DFT results

Calculations on Mn6NbV (Pm) with DFT (r2SCAN) yield a volume of 14.6 Å³/atom.
Calculations on CaO6P2Ti (P312) with r2SCAN+U yield a volume of 13.2 Å³/atom.
With DFT (r2SCAN), we obtain for Sb4Sr5V (P1) a volume of 33.5 Å³/atom.
With DFT (r2SCAN), we obtain for InO5TiY (Pnma) a volume of 12.4 Å³/atom.
With r2SCAN+rVV10, we obtain for Bi2O6ZnZr (P-3m1) a volume of 16.6 Å³/atom.
With HSE06+D3, we obtain for Br3Mo (R-3c) a volume of 25.1 Å³/atom. As measured, Br3Mo (Pmmn) has a volume of 28.70 Å³/atom (298 K, diffraction).
Calculations on CaO8SnTa2 (C2/c) (spin polarisation off) with r2SCAN+rVV10 yield a volume of 12.1 Å³/atom.
Calculations on Ga2O3Ta (P21/c) with DFT (r2SCAN) yield a volume of 13.8 Å³/atom.
With r2SCAN+rVV10, we obtain for cuprostibite (Cu2Sb) a volume of 15.9 Å³/atom. Experiment gives Cu2Sb (P4/nmm) a volume of 16.28 Å³/atom (diffraction).
Calculations on alpha-Ga2O3 with DFT (r2SCAN) yield a volume of 9.6 Å³/atom. In experiments on Ga2O3 (C2/m), the volume is 10.44 Å³/atom (273 K, diffraction).
Calculations on Sr3NiO5 (P-1) with r2SCAN+U yield a volume of 14.2 Å³/atom.
Calculations on Co3Zr (R-3m) with DFT (r2SCAN) yield a volume of 13.3 Å³/atom.
Calculations on AgNiF3 (Pnma) with r2SCAN+U yield a volume of 12.2 Å³/atom.
With DFT (r2SCAN), we obtain for BCuS2 (R3m) a volume of 13.3 Å³/atom.
With DFT (r2SCAN), we obtain for Ca2O5Pd2 (P21/c) a volume of 12.3 Å³/atom.
Calculations on Ni2Pd4Te (P4/mmm) with DFT-PBEsol yield a volume of 15.3 Å³/atom.
With r2SCAN+rVV10, we obtain for F2Te3Zr2 (C2/m) a volume of 25.9 Å³/atom.
With DFT (r2SCAN), we obtain for Ge2SiSn (I-42d) a volume of 24.6 Å³/atom.
Calculations on Au2S4Sc2Sn (Cm) with r2SCAN+rVV10 yield a volume of 20.6 Å³/atom.
With DFT (r2SCAN), we obtain for Ca2O5Y2 (P-3) a volume of 14.5 Å³/atom.
With revTPSS, we obtain for Fe2GaGeY (I4mm) a volume of 15.8 Å³/atom.
With r2SCAN+U, we obtain for Lu2NiO4 (P21/c) a volume of 11.7 Å³/atom.
With DFT (r2SCAN), we obtain for GaSnV2 (Cmmm) a volume of 19.3 Å³/atom.
Calculations on SnTaO4 (Pnna) with r2SCAN+rVV10 yield a volume of 12.7 Å³/atom.